B20 iron monosilicide
functional: LDA
remark: doubtful: the gap is so narrow that the bands may be crossed or inverted
theoretical minimum vertical band gap: 0.147 eV
lab value: smallest direct gap = 0.08 eV (single crystal, 4.2 K, infrared reflectivity and THz spectroscopy)